Computed values

PBE run on alpha-quartz SiO2 (P3_221) finished: CBM effective mass = 0.50 m_0 [experiment: SiO2 (amorphous): electron mass = 0.5 m_e (film, tunnelling effective mass, thermally grown thin oxide, Fowler-Nordheim tunnelling)]
PBEsol run on zinc-blende InP (F-43m), -1.2% biaxial strain in the (001) plane finished: direction-averaged hole mass mh (harmonic mean) = 0.115 m_0, strain energy = 2.072 meV/atom, mean biaxial stress (tension positive) = -1.106 GPa [experiment: unstrained InP (F-43m): hole mass = 0.64 m_e]
PBE run on MnRu2Co (Imm2), on the lattice of MnFe2Co finished: density of states within about 0.2 eV of the Fermi energy = 1.115 states/eV per atom, average Fermi velocity = 2.740 10⁵ m/s, near-EF spin polarization = -0.09 %, largest atomic spin magnetic moment = 2.155 Bohr magnetons
r2SCAN run on TaNbAsP (Cm), +1.2% uniaxial strain along [010] finished: unit cell dimension a = 12.03 Å, unit cell dimension b = 3.433 Å, lattice constant c = 10.11 Å, density = 9.443 g/cc, average nearest-neighbor distance = 2.559 Å, shortest center-to-vertex distance in the P coordination polyhedron = 2.518 Å
LDA run on CdSnO2 (P4mm) finished: theoretical band-gap energy = 0.56 eV
r2SCAN run on Li2GeMn3O8 (Cmc2_1) finished: largest atomic spin magnetic moment = 3.690 Bohr magnetons
MS2 run on D022 NbAl3, +0.75% biaxial strain in the (001) plane finished: average volume per atom = 16.0 Å³ per atom
PBEsol run on Mg2LaSbO6 (R-3) finished: CBM effective mass = 0.44 m_0
PBE run on TiMoN2 (P-3m1), P-3m1 order with 25% unlike pairs finished: density of states within about 0.4 eV of the Fermi energy = 0.363 states/eV per atom, relative energy vs. Cc ordering = 2.351 meV/atom
PBEsol run on CaMgTe2Se8 (I-4), at 4 GPa finished: density of states within about 0.4 eV of the Fermi energy = 0.428 states/eV per atom
LDA run on AuAg2In3 (Amm2), +2% uniaxial strain along [100] finished: maximum distance from Au to its first-shell neighbors = 3.246 Å, mean transverse normal strain = -0.919 %
PBE run on LiLa2RuO6 (P21/c), -0.75% uniaxial strain along [010] (remark: not the ground state) finished: average volume per atom = 12.6 Å³ per atom [experiment: unstrained LiLa2RuO6 (P21/c): volume = 12.20 Å³/atom (diffraction)]
PBEsol run on V6PbGe (P-6m2) finished: density = 8.427 g/cc, average nearest-neighbor distance = 2.591 Å, unit cell dimension a = 5.498 Å, lattice constant c = 4.408 Å, mean Pb-site bond distance (CN = 12) = 2.790 Å
PBE run on GaAl2N3 (P3m1), -1% biaxial strain in the (0001) plane finished: out-of-plane strain ε⊥ for the (0001) orientation = 0.498 %
r2SCAN run on BSbO4 (P3_121) finished: average volume per atom = 11.5 Å³ per atom
PBEsol run on ScAu2 (I4/mmm) finished: lowest zone-centre optic mode frequency (negative when imaginary) = 97.86 cm⁻¹
PBE run on Ga2AlInO6 (R3), -1% biaxial strain in the (0001) plane finished: strain energy = 3.039 meV/atom, mean biaxial stress (tension positive) = -4.389 GPa
PET-OMat-S (machine-learned potential) run on HfTi3Nb2N6 (P4/mmm) finished: lowest zone-centre optic mode frequency (negative when imaginary) = 62.32 cm⁻¹
GFN1-xTB (tight binding) run on Ti3SiO8 (C2/m), -1% biaxial strain in the (001) plane finished: average volume per atom = 8.8 Å³ per atom
PBEsol run on Li6CSe (P-6m2) finished: unit cell dimension a = 4.075 Å, density = 2.074 g/cc, average nearest-neighbor distance = 2.193 Å
vdW-DF-cx run on TiSe2, nanosheet, +1.5% biaxial strain in its plane finished: density of states within about 0.2 eV of the Fermi energy = 0.215 states/eV per atom, strain energy = 3.953 meV/atom, average in-plane stress (tensile positive) = 1.203 N/m
PBE run on Ca2CuSbO4 (P4/mmm), at 20 GPa finished: density of states within about 0.2 eV of the Fermi energy = 0.173 states/eV per atom
PBE0@PBE run on PbSrHf2O6 (Fm-3m) finished: theoretical band-gap energy = 5.34 eV
rev-vdW-DF2 run on Ti12In2TlSn (P-6m2) (remark: doubtful: it includes the strain energy of another functional's geometry) finished: formation energy from the elements = -0.16 eV/atom